Simulation summary

At the DFT (PBE) level, Sn2GeTe3 (P-3m1) shows a lattice constant a of 4.423 Å, a unit cell dimension c of 10.91 Å, a calculated density of 6.222 g/cm3, a mean nearest-neighbour distance of 3.111 Å, a shortest bond length from Te to its first coordination sphere of 3.039 Å and a maximum distance from Te to its first-shell neighbors of 3.188 Å. According to DFT (PBEsol), Ta₃VSe₁₆I₂ (F222) has a ΔHf of -0.54 eV/atom. At the MACE-MPA-0 (machine-learned potential) level, Hf₂Ag (I4/mmm) shows an average volume per atom of 20.6 Å³/atom. According to GFN1-xTB (tight binding), GeSi₂N₄ (Pm) (-1% biaxial strain in the (100) plane) has a calculated VBM–CBM gap of 3.90 eV. At the MEAM (force field) level, B1 aluminum nitride (-3% biaxial strain in the (001) plane, other dimensions held) (remark: without LO-TO splitting) shows a highest-frequency Γ mode without LO–TO splitting of 606 cm-1. When AlN (F-43m) is measured, the highest zone-centre phonon is 646 cm⁻¹ (film, infrared spectroscopic ellipsometry). According to DFT (PBE), copper gallium telluride (CuGaTe₂) (C2/m) (on the lattice of CuInTe2) has a calculated VBM–CBM gap of 0.00 eV. As measured, unstrained CuGaTe2 (chalcopyrite, I-42d) has a band gap of 1.24 eV. According to DFT (PBEsol), WVC₂ (P3m1) (on the lattice of WSiC2) has a mean nearest-neighbour distance of 1.941 Å and an average distance from the V site to its 4 nearest neighbors of 1.913 Å. At the SCAN level, α-tin shows an average volume per atom of 34.9 Å³/atom. As measured, it has a volume of 34.19 Å³/atom (diffraction).